Simulation summary

Formula, Space group, Case, lab value, Theory, Remark, Result
Al2SeS, Pmn21, -1.6% uniaxial strain along [100], -, PET-OMat-S (machine-learned potential), -, volume 25.1 Å3/atom
hexagonal Fe₄MnV, #187, -, -, rev-vdW-DF2, doubtful, net spin moment 1.05 μB/atom
rhombohedral MgO₆Si₂Zn, #146, under uniaxial strain of -3.6% in the [112̄0] direction, -, PBEsol, -, CBM effective mass 0.39 m₀
MoVSe4, P-6m2, -, -, rev-vdW-DF2, -, volume 20.3 Å3/atom
zinc-blende CdTe, F-43m, on the lattice of HgTe, "unstrained CdTe (cubic ZnS type, F-43m): bulk modulus = 42 GPa (mean cation polyhedral modulus, equals crystal's by symmetry)", WC, -, B_0 38 GPa
CoAg2Cu, R3m, -, -, PET-OMat-S (machine-learned potential), -, volume 14.7 Å3/atom
monoclinic Al₂BaMg₂, #8, -, -, PET-OMat-S (machine-learned potential), -, formation enthalpy -0.09 eV per atom
Ni2In-type dicobalt germanide, -, pressurized to 2 GPa, -, PBE, -, density of electronic states g(E) within roughly 0.2 eV on either side of the Fermi level 1.092 states/eV per atom
cubic YCl₃ (yttrium(III) chloride), #221, -, YCl3 (C2/m): density = 2.67 g/cm³, PBE, -, density 2.209 g/cc; nearest-neighbor distance averaged over all atoms 2.637 Å; unit-cell edge length a 5.275 Å; avg. NN distance at the Cl site (2 neighbors) 2.637 Å
monoclinic Li₂O₃S, #9, -, -, MACE-MPA-0 (machine-learned potential), -, Voigt–Reuss–Hill shear modulus 32.11 GPa; E_Hill 80.15 GPa; ν_VRH 0.248; longitudinal sound velocity v_l (polycrystalline) 6.437 km s⁻¹; polycrystalline transverse sound velocity 3.726 km s⁻¹; elastic Debye temperature θ_D 549.6 K
L10 GaMn, P4/mmm, -, -, PBE, not the ground state, net spin moment 0.00 μB/atom
tetragonal In₂Te₅ (diindium pentatelluride), #87, under uniaxial strain of +1.5% in the [001] direction, -, PBEsol, -, unit-cell edge length a 7.965 Å; c-axis lattice parameter 7.402 Å; density 6.136 g/cc; nearest-neighbor distance averaged over all atoms 2.861 Å; minimum distance from In to its nearest neighbors 2.835 Å; longest In–neighbour distance in the first coordination sphere 2.835 Å
tetradymite-type Sb2SeTe2, R-3m, -, "highest zone-centre phonon = 168 cm⁻¹ (rhombohedral tetradymite-type, 300 K, polarised micro-Raman)", PBE+D3(BJ), without LO-TO splitting, ω_max(Γ) 180 cm^-1
orthorhombic CoFe₂Pt, #47, -, -, MACE-MPA-0 (machine-learned potential), -, Voigt–Reuss–Hill shear modulus 69.37 GPa; E_Hill 185.6 GPa; ν_VRH 0.338; longitudinal sound velocity v_l (polycrystalline) 4.915 km s⁻¹; polycrystalline transverse sound velocity 2.431 km s⁻¹; elastic Debye temperature θ_D 346.1 K
orthorhombic HfO₈Ti₃, #71, +0.75% (001) biaxial strain, -, PBEsol, doubtful, CBM effective mass 1.01 m₀
rhombohedral LiNaNb₂O₆, #146, +1.5% (112̄0) biaxial strain, -, PBEsol, -, c-axis lattice parameter 15.04 Å; density 4.264 g/cc; nearest-neighbor distance averaged over all atoms 1.961 Å; minimum distance from Li to its nearest neighbors 2.173 Å; longest Li–neighbour distance in the first coordination sphere 2.352 Å; perpendicular strain ε_⊥ along the (112̄0) normal -0.950 %
tetragonal BaSrTi₂O₆ (BST50), #123, under uniaxial strain of -0.75% in the [001] direction, -, PBE, doubtful, hole effective mass m_h* harmonically averaged over directions 1.160 m₀
zinc-blende AlP, F-43m, -, smallest direct gap = 3.6 eV (298 K), GW (G0W0@PBE), -, "calculated direct gap E_g,dir 4.327 eV"
cubic ReTe₂ (rhenium ditelluride), #205, -, -, HSE06, -, largest single-site spin moment (m_max) 0.861 μB
Hf4AlN3, P63/mmc, -, -, SevenNet-l3i5 (machine-learned potential), -, B_0 175 GPa
MgGeSi, R3m, -, -, TPSS, doubtful: it includes the strain energy of another functional's geometry, formation enthalpy -0.02 eV per atom
rhombohedral GaInNSb, #160, -, -, PET-OMat-S (machine-learned potential), -, stiffness matrix element C44 20.04 GPa
trigonal AsGa₃P₂, #156, -, -, PET-OMat-S (machine-learned potential), -, volume 21.8 Å3/atom
monoclinic Cd₅S₄Se, #8, -, -, PET-OMAD-S (machine-learned potential), -, Voigt–Reuss–Hill shear modulus 15.90 GPa; E_Hill 43.76 GPa; ν_VRH 0.376; longitudinal sound velocity v_l (polycrystalline) 3.985 km s⁻¹; polycrystalline transverse sound velocity 1.777 km s⁻¹; elastic Debye temperature θ_D 203.2 K
monoclinic AuCoSn₄, #12, -, -, LDA, -, density of electronic states g(E) within roughly 0.2 eV on either side of the Fermi level 0.636 states/eV per atom; spin polarization near the Fermi level -6.71 %; largest single-site spin moment (m_max) 0.450 μB
trigonal Mo₂Nb₂S₇Se, #156, -, -, GFN1-xTB (tight binding), -, volume 17.2 Å3/atom
Sc4InN5, Immm, -, -, PBEsol, -, volume 11.4 Å3/atom
orthorhombic MoSi₄Ti, #22, under uniaxial strain of +1.5% in the [001] direction, -, PBE, -, longest Ti–neighbour distance in the first coordination sphere 3.213 Å; average strain perpendicular to the loading direction -0.452 %
trigonal C₂SiZr, #156, -, -, PBE, -, calculated energy gap 0.92 eV
InGaPAs, P-4m2, "+1.5% biaxial strain in the (001) plane, other dimensions held", -, PBEsol, -, nearest-neighbor distance averaged over all atoms 2.493 Å; minimum distance from Ga to its nearest neighbors 2.430 Å; longest Ga–neighbour distance in the first coordination sphere 2.489 Å
orthorhombic MoSe₄W, #59, "(010) biaxial strain, ε_∥ = +1%, ε_⊥ = 0", -, GFN1-xTB (tight binding), -, hole effective mass m_h* harmonically averaged over directions 1.056 m₀; energy difference ΔE with respect to the unstrained lattice 2.166 meV per atom; average in-plane stress (tensile positive) 1.749 GPa
monoclinic N₄Ti₃Zr, #12, +1% (010) biaxial strain, -, GFN1-xTB (tight binding), -, energy difference ΔE with respect to the unstrained lattice 2.690 meV per atom; average in-plane stress (tensile positive) 4.311 GPa